Simulation summary

CdTe, (110) film, about 9 Å thick by PBEsol+D3(BJ) => conduction band minimum below the vacuum level 3.46 eV
CrTiP(10-10) slab in P-62m, #189, 5.5 Å film by DFT-LDA (remark: doubtful: it includes the strain energy of another functional's geometry) => γ<sub>surf</sub> 3.01 J m⁻²
Mn<sub>2</sub>SbBi(11-20) slab in P-6m2, #187, 8.4 Å film by DFT (PBE) => work function Φ 4.24 eV
Cs4Sn3PbI12 in I4/m by PET-MAD-S 1.6 (machine-learned potential) => E<sub>f</sub> -1.24 eV per atom
CdI2-type CoO<sub>2</sub>, two-dimensional structure, 3 layers by DFT-LDA => work function Φ 8.02 eV
B1 PbS(0 0 1) slab, 14.7 Å film by LAK => E<sub>vac</sub> − E<sub>VBM</sub> 4.43 eV; vs lab value: PbS (Fm-3m): ionisation energy = 5 eV (photoemission threshold)
rocksalt HfN in Fm-3m, #225 by WC => density of states N(E) averaged over approximately E<sub>F</sub> ± 0.4 eV 0.299 states/eV per atom, modulus of rigidity (Hill average) 163.8 GPa, E<sub>VRH</sub> 412.7 GPa, elastic stiffness coefficient c<sub>11</sub> 614.0 GPa, elastic stiffness coefficient c<sub>12</sub> 122.8 GPa, elastic stiffness coefficient c<sub>44</sub> 124.2 GPa; vs lab value: shear modulus = 202 GPa (cubic), Young's modulus = 498 GPa (rock salt, orientation average from single-crystal elastic constants), C11 = 679 GPa (rock salt), C12 = 119 GPa (rock salt), C44 = 150 GPa (295 K, neutron scattering)
fluorite-type Ga<sub>2</sub>Au by revPBE => density of states N(E) averaged over approximately E<sub>F</sub> ± 0.4 eV 0.299 states/eV per atom